Within HSE06, half-Heusler GdPtSb is found to have a calculated least direct gap of 0.78 eV. Within HSE06, Mn4Ta2O9 (P-3c1) is found to have a calculated least direct gap of 4.12 eV and a calculated band gap with spin-orbit coupling of 4.10 eV. When Mn4Ta2O9 (P-3c1) is measured, the band gap is 3.5 eV (powder, UV-vis diffuse reflectance). K3Na3SnBr8 (R-3m, no. 166) was studied in r2SCAN+rVV10, where its calculated least direct gap equals 3.62 eV and its calculated band gap with spin-orbit coupling equals 3.27 eV. Sc2VO4(AsO4) (I-4m2, no. 119) was studied in HSE06, where its calculated least direct gap equals 4.77 eV and its calculated band gap with spin-orbit coupling equals 4.77 eV. Within HSE06, CsLaSiO4 (P2_1/m, no. 11) is found to have a calculated least direct gap of 6.27 eV and a calculated band gap with spin-orbit coupling of 6.25 eV. Rb2Zn(SeO3)2 (R-3m, no. 166) was studied in HSE06, where its calculated least direct gap equals 6.07 eV and its calculated band gap with spin-orbit coupling equals 5.87 eV. Within r2SCAN, Cu2ZnZrS4 (I-42m, no. 121) is found to have a calculated least direct gap of 1.27 eV. Within HSE06, BiGaWO6 (P-31c, no. 163) is found to have a calculated least direct gap of 2.78 eV, a calculated band gap with spin-orbit coupling of 2.34 eV and a calculated least direct gap with spin-orbit coupling of 2.69 eV.